Simulation summary

With r2SCAN, we obtain for BiCdO₆Sr₂ in P2₁/c, No. 14 a maximum atomic magnetic moment μ_max of 0.17 μ_B, a μ0M of 0.08 T, an absolute spin polarisation at the Fermi level of 93 % and a magnetic energy difference ΔE = E_other − EFM (lowest-energy other order) of 21 meV per magnetic atom. With r2SCAN, we obtain for AlLi₅Ni₄O₁₂Ti₂ in C2, No. 5 a maximum atomic magnetic moment μ_max of 1.62 μ_B, a μ0M of 0.23 T and a magnetic energy difference ΔE = E_other − EFM (lowest-energy other order) of -3 meV per magnetic atom. With r²SCAN+U, we obtain for B₄CrNO₆ in F-43m, No. 216 a maximum atomic magnetic moment μ_max of 2.38 μ_B, a μ0M of 0.00 T and a magnetic energy difference ΔE = E_other − EFM (lowest-energy other order) of -9 meV per magnetic atom. Calculations on Co₃S₄Zn in P3m1, No. 156 with r2SCAN yield a maximum atomic magnetic moment μ_max of 2.25 μ_B, a μ0M of 0.00 T and a magnetic energy difference ΔE = E_other − EFM (lowest-energy other order) of -152 meV per magnetic atom. Calculations on BaCoHf₄K₃O₁₂ in P3m1, No. 156 with r²SCAN+rVV10 yield a maximum atomic magnetic moment μ_max of 2.78 μ_B and a μ0M of 0.00 T. With r²SCAN+U+rVV10, we obtain for Ni₆O₈Pt in Fm-3m, No. 225 a maximum atomic magnetic moment μ_max of 1.67 μ_B, a μ0M of 0.00 T and a magnetic energy difference ΔE = E_other − EFM (lowest-energy other order) of -101 meV per magnetic atom. With r2SCAN, we obtain for CoZn₃ in R3, No. 146 (remark: the magnetic order is undecided) a maximum atomic magnetic moment μ_max of 1.83 μ_B, a μ0M of 0.22 T and an absolute spin polarisation at the Fermi level of 27 %. With r2SCAN, we obtain for Fe₂H₆Ir in P2₁/c, No. 14 a maximum atomic magnetic moment μ_max of 2.66 μ_B, a μ0M of 0.00 T, an absolute spin polarisation at the Fermi level of 0.00 % and a magnetic energy difference ΔE = E_other − EFM (lowest-energy other order) of -119 meV per magnetic atom. With r2SCAN, we obtain for AlCo₃FeSi in P3m1, No. 156 a maximum atomic magnetic moment μ_max of 2.98 μ_B, a μ0M of 1.06 T, an absolute spin polarisation at the Fermi level of 100 % and a magnetic energy difference ΔE = E_other − EFM (lowest-energy other order) of 84 meV per magnetic atom. Calculations on Fe2Pt3 in Fdd2 with r2SCAN yield a maximum atomic magnetic moment μ_max of 3.36 μ_B, a μ0M of 1.24 T, an absolute spin polarisation at the Fermi level of 51 % and a magnetic energy difference ΔE = E_other − EFM (lowest-energy other order) of 47 meV per magnetic atom. Calculations on AlFeMgO₄ in Imma, No. 74 with r²SCAN+U yield a maximum atomic magnetic moment μ_max of 3.81 μ_B, a μ0M of 0.00 T and a magnetic energy difference ΔE = E_other − EFM (lowest-energy other order) of -19 meV per magnetic atom. Experiment gives AlFeMgO4 (spinel, Fd-3m) a saturation moment per atom of 0.043 μB. With r2SCAN, we obtain for chromium diboride in P6₃/mmc, No. 194 (remark: the magnetic order is undecided) a maximum atomic magnetic moment μ_max of 0.27 μ_B, a μ0M of 0.00 T, an absolute spin polarisation at the Fermi level of 0.00 % and a magnetic energy difference ΔE = E_other − EFM (lowest-energy other order) of -2.8 meV per magnetic atom. When CrB2 (P6/mmm) is measured, the ordered moment is 0.5 μB (for Cr, in a cycloidal order, by neutron scattering, on a very thin sample). With r2SCAN, we obtain for CuGdO₂ in R-3m, No. 166 a maximum atomic magnetic moment μ_max of 6.86 μ_B, a μ0M of 0.00 T and a magnetic energy difference ΔE = E_other − EFM (lowest-energy other order) of -4 meV per magnetic atom. With r2SCAN, we obtain for C₁₈Fe₁₂Y₁₁ in I4/mmm, No. 139 (remark: the magnetic order is undecided) a maximum atomic magnetic moment μ_max of 2.05 μ_B, a μ0M of 0.00 T, an absolute spin polarisation at the Fermi level of 0.00 % and a magnetic energy difference ΔE = E_other − EFM (lowest-energy other order) of -9 meV per magnetic atom. With PBEsol, we obtain for AlO₆RhSr₂ in Fm-3m, No. 225 (remark: the magnetic order is undecided) a maximum atomic magnetic moment μ_max of 0.49 μ_B, a μ0M of 0.00 T, an absolute spin polarisation at the Fermi level of 0.00 % and a magnetic energy difference ΔE = E_other − EFM (lowest-energy other order) of -5 meV per magnetic atom. Calculations on Ac₂CuO₄ in P4/nmm, No. 129 with r²SCAN+U yield a maximum atomic magnetic moment μ_max of 0.59 μ_B, a μ0M of 0.00 T and a magnetic energy difference ΔE = E_other − EFM (lowest-energy other order) of -159 meV per magnetic atom. Calculations on TaF3 in Pm-3m with LDA (remark: the magnetic order is undecided) yield a maximum atomic magnetic moment μ_max of 0.27 μ_B, a μ0M of 0.00 T, an absolute spin polarisation at the Fermi level of 0.00 % and a magnetic energy difference ΔE = E_other − EFM (lowest-energy other order) of -1 meV per magnetic atom. Calculations on OSb₂Ti₄ in I4/mmm, No. 139 with r2SCAN yield a maximum atomic magnetic moment μ_max of 0.86 μ_B, a μ0M of 0.00 T, an absolute spin polarisation at the Fermi level of 0.00 % and a magnetic energy difference ΔE = E_other − EFM (lowest-energy other order) of -43 meV per magnetic atom. Calculations on CoLaN₂ in I-42d, No. 122 with r2SCAN yield a maximum atomic magnetic moment μ_max of 1.44 μ_B, a μ0M of 0.00 T, an absolute spin polarisation at the Fermi level of 0.00 % and a magnetic energy difference ΔE = E_other − EFM (lowest-energy other order) of -136 meV per magnetic atom. Calculations on Fe₇Ti₆ in R-3, No. 148 with r2SCAN (remark: the magnetic order is undecided) yield a maximum atomic magnetic moment μ_max of 3.08 μ_B, a μ0M of 0.18 T, an absolute spin polarisation at the Fermi level of 17 % and a magnetic energy difference ΔE = E_other − EFM (lowest-energy other order) of 6 meV per magnetic atom. Calculations on Co₂Fe₄Se₅Te in P-6m2, No. 187 with r2SCAN yield a maximum atomic magnetic moment μ_max of 3.29 μ_B, a μ0M of 0.00 T, an absolute spin polarisation at the Fermi level of 0.00 % and a magnetic energy difference ΔE = E_other − EFM (lowest-energy other order) of -88 meV per magnetic atom. Calculations on Cu2O3 in I-4m2 with r2SCAN (remark: the magnetic order is undecided) yield a maximum atomic magnetic moment μ_max of 0.34 μ_B, a μ0M of 0.00 T and a magnetic energy difference ΔE = E_other − EFM (lowest-energy other order) of -3 meV per magnetic atom. Calculations on Co₃H₂Pt in R-3m, No. 166 with r2SCAN yield a maximum atomic magnetic moment μ_max of 1.74 μ_B, a μ0M of 1.12 T, an absolute spin polarisation at the Fermi level of 53 % and a magnetic energy difference ΔE = E_other − EFM (lowest-energy other order) of 40 meV per magnetic atom. Calculations on H₄MnTi in P4/mmm, No. 123 with r2SCAN yield a maximum atomic magnetic moment μ_max of 2.93 μ_B, a μ0M of 0.00 T, an absolute spin polarisation at the Fermi level of 0.00 % and a magnetic energy difference ΔE = E_other − EFM (lowest-energy other order) of -90 meV per magnetic atom.